DFT results

When Sr5Te3SSe in Cm is calculated with rMS-RPBEl, the volume per atom is 35.6 Å³ per atom.
We ran r2SCAN meta-GGA on Cu2TiCaGe in I-4m2 and found that its volume per atom is 17.5 Å³ per atom.
We ran LAK on W2Ti3 in R-3m and found that its volume per atom is 17.0 Å³ per atom.
When Cu2RhMg in I4/mmm is calculated with MACE-MPA-0 (machine-learned potential) (remark: doubtful: it relaxed to a cell whose proportions differ from the given one's by over 8%), the volume per atom is 13.8 Å³ per atom.
When SnAl2ZnO6 in P-3m1 ((0001) plane strained biaxially by +1.6%) is calculated with MACE-MPA-0+D3(BJ) (machine-learned potential), the volume per atom is 11.3 Å³ per atom.
In experiments on PtS2 (P-3m1) at ambient pressure, the volume is 18.26 Å³/atom (diffraction). When 1T-PtS2 in P-3m1 (at 3 GPa) is calculated with SCAN+rVV10, the volume per atom is 17.1 Å³ per atom.
We ran r2SCAN meta-GGA on SnZr2C MAX phase and found that its volume per atom is 18.1 Å³ per atom.
We ran GGA-PBEsol on HgMnPd in P4/nmm (remark: not the ground state) and found that its volume per atom is 15.9 Å³ per atom.
We ran GGA-PBEsol on Au4Mn in I4/m and found that its volume per atom is 16.4 Å³ per atom.
When RbCsH2Se2 in P1 is calculated with GGA-PBEsol, the volume per atom is 30.4 Å³ per atom.
When WMo5 in P-3m1 is calculated with r2SCAN meta-GGA, the volume per atom is 15.7 Å³ per atom.
When InSb3STe5 in Cm is calculated with r2SCAN+D3(BJ), the volume per atom is 31.2 Å³ per atom.
When W4SnS3Se7 in P3m1 is calculated with vdW-DF-cx, the volume per atom is 20.2 Å³ per atom.
When In2ScYN4 in P4mm ((001) plane strained biaxially by +2%) is calculated with SevenNet-l3i5+D3(BJ) (machine-learned potential), the volume per atom is 13.2 Å³ per atom.
In experiments on CoLaO3 (Pm-3m), the volume is 11.15 Å³/atom (diffraction). We ran GGA-PBEsol on CoLaO3 in Imma and found that its volume per atom is 10.8 Å³ per atom.
We ran GGA-PBEsol on FeTlB2O6 in R-3 (remark: not the ground state) and found that its volume per atom is 10.2 Å³ per atom.
Measurements on CdCN2 (R-3m) find a volume of 13.10 Å³/atom (diffraction). When CdCN2 in I-42d is calculated with HSE06 hybrid DFT, the volume per atom is 17.1 Å³ per atom.
In the lab, Na2Se (Fm-3m) shows a volume of 26.31 Å³/atom (diffraction). We ran r2SCAN meta-GGA on antifluorite Na2Se in Fm-3m and found that its volume per atom is 26.0 Å³ per atom.
We ran HISS on HfMnCl6 in R-3 and found that its volume per atom is 24.9 Å³ per atom.
We ran PBEsol+D3(BJ) on Cd2Mg2KSb3 in R-3m and found that its volume per atom is 28.1 Å³ per atom.
When In2SnS5 in P1 is calculated with r2SCAN meta-GGA, the volume per atom is 29.9 Å³ per atom.
Experimentally, PtSi (Pnma) has a volume of 14.95 Å³/atom (diffraction). When orthorhombic PtSi in Pnma is calculated with r2SCAN+SOC, the volume per atom is 15.0 Å³ per atom.
Experiment gives AlPO4 (P3121) a volume of 12.89 Å³/atom (diffraction). When cristobalite-type AlPO4 in I-4 is calculated with HSE06 hybrid DFT, the volume per atom is 16.0 Å³ per atom.
We ran r2SCAN meta-GGA on NiCu2Ba in R3m and found that its volume per atom is 20.5 Å³ per atom.
We ran HSE06 hybrid DFT on Pb4ZrHf3Y4 in C2/m and found that its volume per atom is 26.6 Å³ per atom.
When AlGa4As5 in I-4 is calculated with r2SCAN meta-GGA, the volume per atom is 22.8 Å³ per atom.
When Rh2Ta in Cmmm is calculated with OFR2, the volume per atom is 14.7 Å³ per atom.
When unstrained GaPO4 (P3121) is measured, the volume is 12.74 Å³/atom (293 K, diffraction). When GaPO4 in I-4 (uniaxial strain ∥ [110]: +1.5%) is calculated with GGA-PBEsol, the volume per atom is 15.1 Å³ per atom.
We ran r2SCAN meta-GGA on CoHfGe2 in P4/nmm and found that its volume per atom is 15.6 Å³ per atom.
When YNi (Pnma) is measured, the volume is 20.34 Å³/atom (diffraction). We ran r2SCAN meta-GGA on YNi in P21/m and found that its volume per atom is 20.1 Å³ per atom.
We ran optB88-vdW on Au2PdIn in I4/mmm and found that its volume per atom is 18.1 Å³ per atom.
Measurements on MoP (P-6m2) find a volume of 14.35 Å³/atom (diffraction). When MoP in P-6m2 is calculated with DFT-LDA, the volume per atom is 14.0 Å³ per atom.